crystal, symmetry, system, theory, remark, result, experiment
Cs2SeF2Cl4, No. 139, "Br_Cl, site fraction 1/16", r2SCAN+D3(BJ), -, theoretical max. energy gap near EF 2.561 eV; theoretical electronic gap between occupied and empty levels 2.561 eV, -
Ba2La2NiTe2O12, No. 148, -, DFT (r2SCAN), -, cell parameter a 5.695 Å; lattice parameter c 27.68 Å, "a = 5.668 Å (12 K, powder neutron diffraction)"
ordered In0.6Al0.4P0.6Sb0.4 (010) surface, No. 8, thickness t = 4.2 Å, hybrid DFT (HSE06), -, theoretical band gap 2.3 eV, -
Mg4GaSn5 intermetallic, No. 123, -, DFT (PBEsol), -, frequency of the lowest Γ-point optical mode (negative values denote imaginary frequencies) 25.80 cm^-1, -
NpAl3 intermetallic, No. 221, -, vdW-DF2, -, maximum site-projected spin moment 3.665 μB, "ordered moment 1.3 μB (for Np, roughly, at a low temperature, by neutron diffraction and Mössbauer spectroscopy, on a polycrystal)"
GaAl2PAs2 (001) surface, No. 71, thickness t = 22.7 Å, v2-sregTM, -, theoretical band gap 0.0 eV, -
molybdenum vanadium platinum selenide (MoVPt2Se8), No. 3, "v_Se^× (site 2 of 4), 24 atoms per supercell", r2SCAN+rVV10, "doubtful: the average over energy may be far from the value at the Fermi level itself, and can even change the other way", D(E) averaged from about 0.4 eV below to about 0.4 eV above EF 0.258 states/eV per atom, -
ordered Cd0.6Hg0.2Zn0.2S, No. 1, "Ga_Cd (site 1 of 3), site fraction 1/9", DFT (r2SCAN), -, substitution energy 0.8 eV, -
Al7P6As, No. 44, "Si_Al (site 1 of 4), site fraction 1/14", DFT (PBEsol), -, substitution energy 1.6 eV, -
scandium silver telluride (ScAgTe2), No. 113, -, r2SCAN+D3(BJ), -, cell volume per atom 26 Å3/atom, -
Pt2PdTe3Se3, P31m, -, rVV10, -, formation energy per atom -0.3 eV per atom, -
Mg4AlSn intermetallic, No. 123, -, vdW-DF-C09, doubtful: it includes the strain energy of another functional's geometry, formation energy per atom 0.0 eV per atom, -
LaNiSiN (100) surface, No. 129, thickness t = 3.8 Å, DFT (PBEsol), -, γ_surf 1.5 J m-2, -
breyite (monocalcium silicate), No. 2, "Se_O (site 1 of 9), site fraction 1/36", DD-RSH-CAM, -, theoretical max. energy gap near EF 7.047 eV; theoretical electronic gap between occupied and empty levels 7.047 eV, -
rubidium sodium silver antimonide (RbNaAgSb), No. 11, "Rb_i^×, 32 atoms per supercell", DFT (r2SCAN), -, theoretical max. energy gap near EF 0.947 eV; theoretical electronic gap between occupied and empty levels 0.000 eV, -
Mg2Y3Al intermetallic, No. 164, "Au_Mg, site fraction 1/12", MACE-MPA-0 (machine-learned potential), -, substitution energy -1.4 eV, -
zirconium indium nitride (Zr3InN), No. 63, "V_In^×, 30 atoms per supercell", LAK, -, D(E) averaged from about 0.4 eV below to about 0.4 eV above EF 0.556 states/eV per atom, -
OsRuRh8, P2/m, -, DFT (LDA), -, cell volume per atom 13 Å3/atom, -
SrZnGa2, Cmcm, "(001) surface, 13.4 Å film", hybrid DFT (HSE06), -, vacuum work function 2.2 eV, -
SrAgCu2 intermetallic, No. 160, "(11-20) surface plane, thickness t = 6.4 Å", DFT (PBEsol), -, vacuum work function 3.6 eV, -
SrPtH4, Immm, "(001) surface, 3.5 Å film", HSEsol, -, IP 6.5 eV, -
aluminum tantalum carbide (AlTaC2), No. 156, -, DFT (r2SCAN), -, D(E) averaged from about 0.4 eV below to about 0.4 eV above EF 0.118 states/eV per atom, -
InAl5As4Sb2, P3m1, "Sn substituting for Al (site 4 of 5), 1 in 20", hybrid DFT (HSE06), -, theoretical electronic gap between occupied and empty levels 0.000 eV, -
Ca3GeN3, No. 148, "C_N, site fraction 1/12", hybrid DFT (HSE06), "doubtful: the run may have ended in a false, metastable or unconverged electronic or spin state", theoretical max. energy gap near EF 0.834 eV; theoretical electronic gap between occupied and empty levels 0.000 eV; M_tot per cell 0.251 μB; maximum site-projected spin moment 0.069 μB, -